Simulation summary

formula, space group, theory, remark, volume [Å³ per atom], measured
C15 ScIr2, Fd-3m, BLYP, -, 17.6, volume = 16.53 Å³/atom (diffraction)
LuFe2O4, R-3m, HSE06+D3, D3 may have made this false, 12.1, volume = 12.34 Å³/atom (diffraction)
potassium trihydrogen selenite, Pbcn, r2SCAN, -, 13.2, -
K2ZnSn2Se6, P4/ncc, r2SCAN, -, 30.8, "volume = 29.55 Å³/atom (293 K, diffraction)"
YNiAl, P-62m, HSE06+D3, -, 17.2, -
Lu5In3, P63/mcm, optB86b-vdW, -, 26.3, -
CsNbB2O6, Pmn21, optB88-vdW, -, 14.8, volume = 14.58 Å³/atom (diffraction)
tetradymite-type Sb2Te2Se, -, rVV10, -, 32.6, "volume = 30.32 Å³/atom (302 K, diffraction)"
melilite-type dicalcium magnesium disilicate, -, revPBE+D3, -, 12.8, "volume = 12.82 Å³/atom (348 K, diffraction)"
C15 ScCo2, -, RPBE, -, 14.1, volume = 13.63 Å³/atom (diffraction)
titanium oxybromide, Pmmn, PBE+D3, -, 17.7, volume = 18.77 Å³/atom (diffraction)
barium gadolinium niobate double perovskite, I4/m, PBEsol, -, 15.0, volume = 15.33 Å³/atom (diffraction)
LaRu4Sb12, Im-3, r²SCAN+D4, -, 23.7, -
portlandite calcium hydroxide, -, BLYP, -, 12.1, "volume = 10.84 Å³/atom (83 K, diffraction)"
cotunnite-type lead bromide, -, "PET-OMATPES (a learned potential that was trained on r²SCAN), at its own relaxed structure and not DFT's", -, 31.6, volume = 30.32 Å³/atom (diffraction)
β-GaS, P63/mmc, revPBE+D3, -, 21.0, volume = 21.57 Å³/atom (diffraction)
L12 PdAu3, Pm-3m, vdW-DF3-opt2, -, 16.8, -
thenardite-type silver sulfate, -, rVV10, -, 14.1, volume = 13.40 Å³/atom (diffraction)
AgAuTe4, P2/c, vdW-DF-cx, -, 27.1, volume = 27.81 Å³/atom (diffraction)
alpha-nickel(II) sulfide, -, "r²SCAN, at 300 K with vibrations", -, 14.2, "volume = 13.71 Å³/atom (300 K, diffraction)"
SrMgSnSe4, Fdd2, AM05, -, 28.7, "volume = 28.47 Å³/atom (293 K, diffraction)"
MoSi2-type OsAl2, -, SCAN, -, 13.6, -
CoP3, Im-3, "PBEsol, at 300 K with vibrations, on the crystal relaxed again in that", -, 14.1, volume = 14.33 Å³/atom (diffraction)
CaC2-type barium carbide, -, r²SCAN-L, -, 22.8, -
type-II clathrate Na3Si17, -, PBE, -, 20.2, -
AlB2-type terbium diboride, -, PBE0, -, 12.2, volume = 12.20 Å³/atom (diffraction)
double perovskite Ba2EuSbO6, -, HSEsol, -, 14.9, volume = 15.29 Å³/atom (diffraction)
zircon-type yttrium phosphate, -, PBE0, -, 11.9, volume = 11.87 Å³/atom (diffraction)
1T-vanadium diselenide, -, r2SCAN, -, 21.6, -
skutterudite iridium triantimonide, -, PBE, -, 25.9, volume = 24.76 Å³/atom (diffraction)
V5Ge3, I4/mcm, PBEsol, -, 13.4, V5Ge3 (P63/mcm): volume = 14.23 Å³/atom (diffraction)
Gd(NO3)(OH)2, P21, HSE06+D3, -, 9.8, "volume = 10.11 Å³/atom (296 K, diffraction)"